| compound | space group | case | theory | remark | result | experiment |
|---|---|---|---|---|---|---|
| wurtzite MgTe | #186 | - | optB88-vdW | - | directionally averaged hole effective mass (harmonic mean) 0.465 m₀ | - |
| PbSnAs2 | #160 | (0001)-plane biaxial strain: -0.8% | PBE+D3(BJ) | - | strain energy Es 1.211 meV per atom; ⟨σ∥⟩ (tension positive) -0.618 GPa | - |
| SnSe | Cmcm | -1.5% uniaxial strain along [100] | LDA (VWN) | - | directionally averaged hole effective mass (harmonic mean) 0.114 m₀ | unstrained SnSe (orthorhombic, distorted NaCl, Pnma): hole mass = 0.15 m_e |
| Cs2LiSbI6 | #225 | (001)-plane biaxial strain: +0.75% | DFT-PBEsol | - | density ρ 4.642 g cm⁻³; average nearest-neighbor distance 3.176 Å; minimum first-shell coordination distance d_min of Li 2.883 Å; maximum first-shell bond length around lithium 2.947 Å; εzz (z normal to the (001) plane) -0.514 % | - |
| Pt3CoAl4 | #146 | - | DFT-r2SCAN | - | electronic density of states near the Fermi level (within about 0.2 eV) 0.562 states/eV per atom | - |
| NiAs | #225 | - | DFT-PBEsol | doubtful: it includes the strain energy of another functional's geometry | E_f 0.0 eV per atom | NiAs (hexagonal, P63/mmc): formation enthalpy = -72 kJ/mol (298 K) |
| MgFe2O4 | #141 | - | LDA+U | - | total magnetic moment per atom 0.0 μB per atom | MgFe2O4 (spinel, Fd-3m): saturation moment per atom = 0.157 μB |
| Li2Pb2Mg2O5 | P-3m1 | - | PET-MAD-S 1.6 (machine-learned potential) | - | V/N 12 Å3/atom | - |
| Ta2NbSi6 | #21 | shear strain of +4.5% between the [100] and [001] directions | PET-OMAD-S (machine-learned potential) | - | strain energy Es 10.76 meV per atom; shear component of the stress tensor 5.380 GPa | - |
| ordered SnS1.5Te0.5 | #46 | shear strain of +3% between the [100] and [001] directions | MACE-MPA-0 (machine-learned potential) | - | strain energy Es 1.138 meV per atom; shear component of the stress tensor 0.444 GPa | - |
| 4H-SiC | - | at p = 10 GPa | PBE0@PBE | - | calculated Eg 3.9 eV | SiC (4H, P63mc) at ambient pressure: band gap = 3.2 eV (scanning tunnelling spectroscopy) |
| WMoSSe3 | #156 | - | PBE+D3(BJ) | - | lattice parameter a 3.247 Å; c-axis lattice parameter 12.58 Å; density ρ 7.934 g cm⁻³; average nearest-neighbor distance 2.491 Å; minimum first-shell coordination distance d_min of S 2.412 Å; maximum first-shell bond length around sulfur 2.412 Å | - |
| Ag4AsCl | #166 | - | DFT-PBEsol | - | calculated Eg 0.0 eV | - |
| AuInCl4 | C2/m | - | PBE+D3(BJ) | - | V/N 26 Å3/atom | - |
| Hg2GaBC2 | #187 | - | DFT (LDA) | - | electronic density of states near the Fermi level (within about 0.2 eV) 0.417 states/eV per atom | - |
| LaBiAl2O6 | #121 | -1.5% [001] uniaxial strain, lateral dimensions fixed | LAK | doubtful | directionally averaged hole effective mass (harmonic mean) 1.650 m₀ | - |
| Al3SbAs2 | #156 | (0001)-plane biaxial strain: -1.5% | DFT (LDA) | - | electron band mass 0.33 m₀ | - |
| CoAgAl2 | #123 | ferromagnetic | DFT-r2SCAN | - | total magnetic moment per atom 0.1 μB per atom | - |
| AuCuSn2 | #164 | -1.2% axial strain in the [0001] direction | DFT-PBEsol | - | V/N 20 Å3/atom | - |
| NaLaTi2O6 | #225 | at p = 6 GPa | WC | - | calculated Eg 1.8 eV | - |
| MoZr2C2N | #156 | - | DFT-PBEsol | - | V/N 12 Å3/atom | - |
| hexagonal InN | - | (0001)-plane biaxial strain: -2.25% | LAK | - | strain energy Es 15.32 meV per atom; ⟨σ∥⟩ (tension positive) -6.557 GPa | - |
| PbZrO3 | #38 | (010)-plane biaxial strain: +1.6% | PET-OMat-S (machine-learned potential) | - | strain energy Es 4.632 meV per atom; ⟨σ∥⟩ (tension positive) 2.956 GPa | - |
| MgSc2C2 | #187 | (0001)-plane biaxial strain: -0.5% | AM05 | doubtful: the gap is so narrow that the bands may be crossed or inverted | calculated Eg 0.1 eV | - |
| RbMnZrF7 | #63 | - | PBE+U | - | total magnetic moment per atom 0.5 μB per atom | - |
| CaGaN | P4/nmm | +1.6% biaxial strain in the (001) plane | PET-OMAD-S (machine-learned potential) | - | V/N 16 Å3/atom | unstrained CaGaN (P4/nmm): volume = 16.05 Å³/atom (diffraction) |
| CaSi2 | #191 | lattice parameters set to BaSi2 values | revPBE | - | electronic density of states near the Fermi level (within about 0.2 eV) 0.536 states/eV per atom | - |
| ordered Ta0.5Nb0.5O2 | #14 | (100)-plane biaxial strain: +1.2% | DFT-PBEsol | - | V/N 12 Å3/atom | - |
| ordered Si0.5Ge0.5 | #51 | (100)-plane biaxial strain: +2.4% | DFT-PBE | - | lattice parameter a 3.929 Å; lattice constant b 4.070 Å; c-axis lattice parameter 5.740 Å; density ρ 3.644 g cm⁻³; average nearest-neighbor distance 2.440 Å; minimum first-shell coordination distance d_min of Ge 2.478 Å | - |
| Sr4Fe4O11 | #65 | -3% [001] uniaxial strain, lateral dimensions fixed | DFT-PBEsol | - | total magnetic moment per atom 0.7 μB per atom | - |
| ordered GeS0.5Se0.5 | - | 2D slab, in-plane εxx = εyy = +4% | r2SCAN+rVV10 | - | calculated Eg 1.5 eV | - |
| Ag2GaAlO4 | #164 | - | DFT-PBEsol | - | V/N 11 Å3/atom | - |